When CoPt (phase not stated) is measured, the Young's modulus is 196.13 GPa (tempered after quenching, partly ordered). When Bh CoPt in P-6m2 is calculated with EAM (force field), the shear modulus (VRH average) is 59.61 GPa, the Hill-averaged Young's modulus is 165.3 GPa, the second-order elastic constant C11 is 336.4 GPa, the second-order elastic constant C12 is 225.5 GPa, the second-order elastic constant C13 is 187.8 GPa and the second-order elastic constant C33 is 311.5 GPa.
When BaSrHfTiO6 in Pmm2 is calculated with DFT (LDA), the calculated band-gap energy is 2.5 eV.
When a 2D slab of GaS is calculated with LAK, the calculated direct band gap is 3.110 eV.
When Zr₂Ge₂PI in P4mm is calculated with DFT-PBEsol (remark: doubtful), the density of states within about 0.2 eV of the Fermi energy is 0.217 states/eV per atom.
We ran DFT-HSE06 on ordered Sn₀.₇₅Si₀.₂₅Se₂ in P3̄m1 and found that its calculated band-gap energy is 0.9 eV.
In the lab, S (Fddd) shows a bulk modulus of 7.8 GPa (298 K). We ran PET-OMat-S+D3(BJ) (machine-learned potential) on S in P3₁21 and found that its B0 is 15 GPa.
When ordered Hg₀.₂₅Zn₀.₇₅S in P3m1 is calculated with MACE-MPA-0 (machine-learned potential), the ΔHf is -0.6 eV atom⁻¹.
In experiments on NbN (hexagonal epsilon-NbN, P63/mmc), the shear modulus is 200.5 GPa (ceramic, 300 K, ultrasonic interferometry). In experiments on NbN (hexagonal), the Young's modulus is 480 GPa. When NbN in I4₁md is calculated with AM05, the shear modulus (VRH average) is 253.6 GPa, the Hill-averaged Young's modulus is 610.7 GPa, the second-order elastic constant C11 is 744.3 GPa, the second-order elastic constant C12 is 159.9 GPa and the second-order elastic constant C13 is 158.2 GPa.
We ran AM05 on spinel CdIn₂O₄ (+1.6% biaxial strain in the (001) plane) (remark: doubtful) and found that its hole effective mass (harmonic mean over directions) is 3.056 mₑ.
We ran DFT-PBEsol on In₂AlGaSb₄ in P3m1 and found that its ΔHf is -0.1 eV atom⁻¹.
When PbZnSeTe in R3m is calculated with DFT (LDA) (remark: doubtful), the hole effective mass (harmonic mean over directions) is 0.465 mₑ.
We ran PW91 on B2 TiCo in Pm3̄m and found that its V/N is 13 Å3/atom.